* MgNbF6 (P4/m, tetragonal): r2SCAN, with faces that a learned potential relaxed and DFT didn't E_f (5 nm NP, from slabs relaxed by MLIP, not DFT) -3.386 eV/atom
* EuScSb (I4/mmm, tetragonal): r2SCAN ΔH_f -1.0 eV/atom
* LiUTe2 (P-3m1, trigonal): r2SCAN+rVV10 ΔH_f -1.1 eV/atom
* lanthanum tungsten nitride (LaWN3) (Ima2, orthorhombic): HSE06 calculated lowest direct bandgap 1.69 eV; vs experimental value: LaWN3 (R3c): smallest direct gap 2.2 eV (powder)